Computed values

crystal & space group & case & theory & remark & result & measured \\
\hline
CaO$_6$OsRu & #149 & - & MACE-MPA-0 (machine-learned potential) & - & formation energy -1.63 eV/atom & - \\
AgIn2BiS2 & I-4m2 & - & HSE & doubtful: it includes the strain energy of another functional's geometry & formation energy -0.28 eV/atom & - \\
SZn & #156 & -1% equibiaxial strain in (11$\bar{2}$0) & r2SCAN+rVV10 & - & volume 19.1 Å³/atom & unstrained SZn (4-layer polytype, P63mc): volume = 19.81 Å³/atom (diffraction) \\
HfSe & P63/mmc & - & SCAN & - & density of states within about 0.2 eV of the Fermi level 0.270 states/eV per atom; mean Fermi velocity 5.327 10⁵ m/s & - \\
PbSiSn$_2$ & #187 & - & r²SCAN & - & calculated band gap 0.00 eV & - \\
K2NiF4-type Rb2ZnF4 & I4/mmm & - & HSE & - & lowest optical phonon at the zone centre (negative if imaginary) 75.00 cm⁻¹ & - \\
CrRh$_2$ & #194 & -1% equibiaxial strain in (11$\bar{2}$0) & r²SCAN & - & lattice constant a 2.636 Å; lattice constant c 12.69 Å; density 11.12 g/cm³; mean distance to the nearest neighbour 2.505 Å; shortest distance from Cr to its first shell of neighbours 2.505 Å; longest distance from Cr to its first shell of neighbours 2.668 Å & - \\
In2Al4P3As3 & P3m1 & +2% biaxial strain in the (0001) plane & GGA-PBEsol & without LO-TO splitting & highest zone-center phonon frequency 441 cm-1 & - \\
AuGaNiSr & #160 & - & GGA-PBEsol & - & volume 21.1 Å³/atom & - \\
Li2PbSSe2 & Cmc21 & - & HSE & - & calculated smallest direct gap 1.869 eV & - \\
K$_2$SSe & #186 & +4.5% equibiaxial strain in (0001) & revM06 & - & calculated smallest direct gap 3.944 eV & - \\
Ga$_2$SSe$_2$ & #109 & - & r²SCAN & - & hole mass (harmonic mean over directions) 0.450 m_e; highest zone-centre vibration of the computed cell 379.5 cm⁻¹ & - \\
Ga$_3$In$_3$P$_4$Sb$_2$ & #156 & strained +4.5% in shear between [11$\bar{2}$0] and [1$\bar{1}$00] & GGA-PBEsol & without LO-TO splitting & highest zone-center phonon frequency 349 cm-1 & - \\
HfS$_6$TiZr & #8 & - & PET-OMAD-S+D3(BJ) (machine-learned potential) & - & volume 19.2 Å³/atom & - \\
Hg$_2$P$_4$SiSn & #82 & - & vdW-DF-C09 & - & formation energy -0.12 eV/atom & - \\
Cu$_5$Si & #189 & - & r²SCAN & - & lowest optical phonon at the zone centre (negative if imaginary) 121.3 cm⁻¹ & - \\
GeNaO$_4$Sc & #82 & - & GGA-PBEsol & - & mean electron effective mass 0.58 m_e & - \\
C54 TiGe2 & Fddd & -1% biaxial strain in the (001) plane & r²SCAN & - & volume 15.6 Å³/atom & unstrained TiGe2 (Fddd): volume = 15.97 Å³/atom (diffraction) \\
CsRb2TaSe4 & I-42m & on the lattice of CsRb2TaPo4 & v2-sregTM & - & calculated smallest direct gap 2.229 eV & - \\
hcp Ru & P63/mmc & +1.5% uniaxial strain along [0001] & LDA & - & lowest optical phonon at the zone centre (negative if imaginary) 196.4 cm⁻¹ & - \\
Cu$_2$S$_2$Se$_2$SnZn & #5 & - & r²SCAN & - & lattice constant a 12.43 Å; lattice constant b 5.536 Å; lattice constant c 5.550 Å; density 5.176 g/cm³; mean distance to the nearest neighbour 2.348 Å; β of the conventional cell 116.4 ° & - \\
Hg$_2$SSe$_4$Zn$_3$ & #160 & under biaxial strain of +3.6% in the (11$\bar{2}$0) plane, other dimensions fixed & Stillinger-Weber (force field) & without LO-TO splitting & highest zone-center phonon frequency 383 cm-1 & - \\
Co$_2$Ge$_2$TiZn & #164 & at the lattice parameters of ScCo$_2$ZnGe$_2$ & vdW-DF2 & - & density of states within about 0.2 eV of the Fermi level 0.916 states/eV per atom & - \\
As$_2$F$_2$O$_6$Ti & #147 & - & r2SCAN+D3(BJ) & - & calculated band gap 3.73 eV & - \\